First-principles data

Within HSE06, Rb3Ce2CrS6 (C2/m) is found to have a theoretical energy gap of 2.5 eV.
Ag₄CdGe₂S₇ (Cc) was studied in GW (G0W0 from r2SCAN), where its theoretical energy gap equals 2.1 eV.
Ag2CdGeTe2Se2 (C2) was studied in GW (G0W0 from r2SCAN), where its theoretical energy gap equals 0.7 eV.
beta-V₂O₅ (P2₁/m) was studied in GW (G0W0 from r2SCAN), where its theoretical energy gap equals 2.6 eV. Measurements on V2O5 (orthorhombic, Pmmn) find an optical gap of 2.2 eV (single crystal, optical absorption edge).
Within GW (G0W0 from r2SCAN), Cu₂SiS₃ (Cmc2₁) is found to have a theoretical energy gap of 2.5 eV. Measurements on Cu2SiS3 (phase not stated) find a band gap of 2.56 eV.
Within GW (G0W0 from r2SCAN), CaYCuSe₂S (Cmcm) is found to have a theoretical energy gap of 2.3 eV.
Within GW (G0W0 from r2SCAN), emplectite (BiCuS₂) is found to have a theoretical energy gap of 1.2 eV. Experimentally, BiCuS2 (Pnma) has a band gap of 1.65 eV.
Within HSE06, SrRhO₃ (I4/mcm) is found to have a theoretical energy gap of 0.4 eV.
Within evGW0, Cs₂AgBiCl₆ double perovskite (Fm3̄m) (using the r2SCAN-rVV10 relaxed structure) is found to have a theoretical energy gap of 3.9 eV. When it is measured, the optical gap is 2.77 eV (at an unstated temperature).
Within HSE06, Sr₂RhZrO₆ (Fm3̄m) is found to have a theoretical energy gap of 0.4 eV.
CuAl₂S₄ (I4̄2m) was studied in HSE06, where its theoretical energy gap equals 0.2 eV.
Within r2SCAN, ScPuNSe₂ (P4/nmm) is found to have a theoretical energy gap of 0.0 eV.
CaV₂O₆ (C2/m) (geometry optimized with r2SCAN) was studied in G0W0 from PBE, where its theoretical energy gap equals 4.9 eV.
RbZn2F6 (P-31m) was studied in HSE06, where its theoretical energy gap equals 0.5 eV.
Cs₂KRhOF₅ (I4mm) was studied in HSE06, where its theoretical energy gap equals 2.1 eV.
Within HSE06, PaMnH₅ (Immm) is found to have a theoretical energy gap of 0.3 eV.